First-principles data

r²SCAN run on YCu2Si in I4/mmm finished: magnetic moment = 0.00 μB per atom
r²SCAN run on rhombohedral Ba₂Ag₂Te₃ in R-3m finished: computed lowest direct bandgap = 1.75 eV
optB86b-vdW run on hexagonal KCuTe in P6₃/mmc finished: computed lowest direct bandgap = 0.68 eV
r²SCAN+U+rVV10 run on VAsO4F in Pmmn finished: site magnetic moment (max.) = 0.70 μB, μ_0M_s = 0.00 T, ferromagnetic stabilization energy relative to the lowest competing magnetic order = -10.9 meV per magnetic atom
r²SCAN run on orthorhombic Li₅N in Immm finished: theoretical density = 0.95 g/cm³, decomposition energy ΔE_d (compound minus competing phases) = 138 meV atom⁻¹, cohesive energy E_c = 2.27 eV per atom, total DOS at the Fermi energy = 0.17 per eV per atom
r²SCAN+rVV10 run on monoclinic Au₆AlP₃ in P2₁/c finished: theoretical density = 11.75 g/cm³, decomposition energy ΔE_d (compound minus competing phases) = 54 meV atom⁻¹, cohesive energy E_c = 3.87 eV per atom, total DOS at the Fermi energy = 0.22 per eV per atom
HSE run on wurtzite BeTe in P63mc finished: computed E_gap = 2.92 eV [measured: BeTe (F-43m): band gap = 2.8 eV (indirect)]
r²SCAN run on hexagonal Cr₂GaC in P6₃/mmc finished: site magnetic moment (max.) = 1.87 μB, μ_0M_s = 0.01 T, absolute DOS spin polarization at E_F = 4 %, ferromagnetic stabilization energy relative to the lowest competing magnetic order = -97 meV per magnetic atom
diffusion Monte Carlo on cohesion (with LDA's fixed nodes, against r²SCAN+rVV10) run on orpiment (As₂S₃) finished: cohesive energy correction ΔE_coh from diffusion quantum Monte Carlo = -0.16 eV per atom
HSE run on Cd2Os2O7 in Fd-3m finished: computed lowest direct bandgap = 1.66 eV, theoretical density = 9.02 g/cm³ [measured: smallest direct gap = 0.16 eV (pyrochlore, 0 K, optical conductivity)]
r²SCAN+rVV10 run on trigonal PtWSe₄ in P312 finished: volume per atom = 21.3 Å³ per atom
r²SCAN run on (211) tetragonal Bi₂Cd₅O₈ surface in I4/mmm finished: γ_surf = 0.48 J/m^2
r²SCAN+U run on monoclinic CaZn₃Fe₈O₁₆ in C2 finished: formation energy per atom = -1.80 eV per atom
HSEsol run on rhombohedral Ga₃RhO₆ in R3 finished: computed E_gap = 3.85 eV
r²SCAN run on tetragonal W₆Ge in P4/mmm finished: theoretical density = 17.82 g/cm³, decomposition energy ΔE_d (compound minus competing phases) = 189 meV atom⁻¹, cohesive energy E_c = 7.19 eV per atom, total DOS at the Fermi energy = 0.62 per eV per atom
r²SCAN+U run on NiMoO3 in Pm finished: site magnetic moment (max.) = 1.67 μB, μ_0M_s = 0.43 T, absolute DOS spin polarization at E_F = 100 %, ferromagnetic stabilization energy relative to the lowest competing magnetic order = -36 meV per magnetic atom